First-principles data

## monoclinic Al$_{4}$BaO$_{8}$Pb [Pm, monoclinic]
GGA-PBEsol results
reciprocal of the direction-averaged inverse hole effective mass: 1.625 m_e

## C6H2Br2N2O [P212121], at 1 GPa
r2SCAN+D3(BJ) results
cell volume per atom: 13.1 A^3/atom
experimental value: C6H2Br2N2O (P212121) at ambient pressure: volume 13.87 Å³/atom (200 K, diffraction)

## tetragonal Pt$_{2}$ScSi$_{2}$ [I4/mmm, tetragonal]
optB86b-vdW+U+SOC results
electronic DOS in a window of about ±0.2 eV centered on the Fermi energy: 0.535 states/eV per atom

## TiAlO3 [R-3]
r2SCAN-L results
net spin moment: 0.20 μB/atom

## cubic HfMgNi$_{4}$ [F$\bar{4}$3m, cubic]
SevenNet-l3i5 (machine-learned potential) results
modulus of rigidity (Hill average): 57.31 GPa
E$_{Hill}$: 155.6 GPa
elastic constant C$_{11}$: 239.6 GPa
elastic constant C$_{12}$: 152.7 GPa
elastic constant C$_{44}$: 68.96 GPa
Poisson's ratio (Voigt–Reuss–Hill average): 0.357

## orthorhombic CdS$_{2}$Se$_{3}$Zn$_{4}$ [Imm2, orthorhombic], -3% biaxial strain in the (100) plane, other dimensions held
HSE results
average distance from each atom to its closest neighbor: 2.378 Å
shortest Se–X distance (X in the first shell): 2.406 Å
longest Se–neighbour distance in the first coordination sphere: 2.575 Å

## rock-salt TiC [Fm-3m]
LDA (VWN)+SOC results
theoretical VBM–CBM gap: 0.00 eV

## rhombohedral Al$_{4}$BN$_{4}$P [R3m, rhombohedral]
vdW-DF results
electronic DOS in a window of about ±0.2 eV centered on the Fermi energy: 0.138 states/eV per atom

## rhombohedral InSbSeTe$_{2}$ [R3m, rhombohedral]
r2SCAN+D3(BJ) results
reciprocal of the direction-averaged inverse hole effective mass: 0.347 m_e
median ħω of optical transitions: 2.456 eV

## tetragonal C$_{2}$Ge$_{7}$Sn [I$\bar{4}$m2, tetragonal]
LDA (VWN) results
electronic DOS in a window of about ±0.2 eV centered on the Fermi energy: 0.192 states/eV per atom

## rhombohedral Hf$_{3}$PdPtZr$_{3}$ [R3, rhombohedral]
GGA-PBEsol results
elastic constant C$_{33}$: 168.2 GPa
elastic constant C$_{44}$: 51.81 GPa
Poisson's ratio (Voigt–Reuss–Hill average): 0.389
longitudinal sound velocity v$_{l}$ (polycrystalline): 3.946 km/s
transverse elastic wave velocity in the polycrystal: 1.685 km/s
Debye temperature (elastic): 211.1 K

## LuCu2GeP [I4mm]
HSEsol results
theoretical VBM–CBM gap: 0.00 eV

## MgLaLuO4 [Aem2], at 6 GPa
r²SCAN results
conduction-band effective mass: 1.18 m_e

## tetragonal Rh$_{8}$V [I4/mmm, tetragonal]
r²SCAN results
electronic DOS in a window of about ±0.2 eV centered on the Fermi energy: 1.018 states/eV per atom

## LiNbRhTl [F-43m]
BLYP results
conduction-band effective mass: 0.31 m_e

## cubic Co$_{7}$Mn [Im$\bar{3}$m, cubic]
GGA-PBEsol results
incompressibility: 220 GPa

## MgHgSn2Sb4 [I-4]
PET-OMAD-S (machine-learned potential) results
modulus of rigidity (Hill average): 19.07 GPa
E$_{Hill}$: 49.82 GPa
elastic constant C$_{11}$: 59.97 GPa
elastic constant C$_{12}$: 35.06 GPa
elastic constant C$_{13}$: 34.40 GPa
elastic constant C$_{33}$: 58.39 GPa

## AuSb3O6 [P2/m]
HSE results
theoretical E$_{g}$ (direct): 1.781 eV

## Li2CdGeS3Se [Cm]
PBEsol+D3(BJ) results
theoretical VBM–CBM gap: 1.84 eV

## orthorhombic Ag$_{3}$CoNi$_{4}$ [Cmm2, orthorhombic], on the lattice of CoNi4Cu3
PBEsol+DMFT results
largest long-lived d-shell local moment in the paramagnetic state: 1.123 Bohr magnetons
largest instantaneous d-shell moment m$_{inst}$: 1.658 Bohr magnetons
mass enhancement m*/m: 2.427

## tetragonal ScTi$_{4}$Tl$_{5}$ [P4/mmm, tetragonal]
r²SCAN results
electron spin polarization in an energy window around E$_{F}$: -10.99 %
max. atomic spin moment m$_{s}$: 0.478 Bohr magnetons

## trigonal O$_{6}$SnV$_{2}$ [P$\bar{3}$1m, trigonal], spins alternating (0001) planes
GGA-PBEsol results
theoretical VBM–CBM gap: 0.00 eV

## tetragonal GePt$_{2}$V [I4/mmm, tetragonal]
OFR2 results
remark: not the ground state
theoretical VBM–CBM gap: 0.00 eV

## tetragonal AsFeO$_{6}$Sr$_{2}$ [I4/m, tetragonal], spins alternating (101) planes
r²SCAN results
remark: doubtful: it includes the strain energy of another functional's geometry
ΔE relative to the FM-initialized calculation: -56.64 meV per Fe atom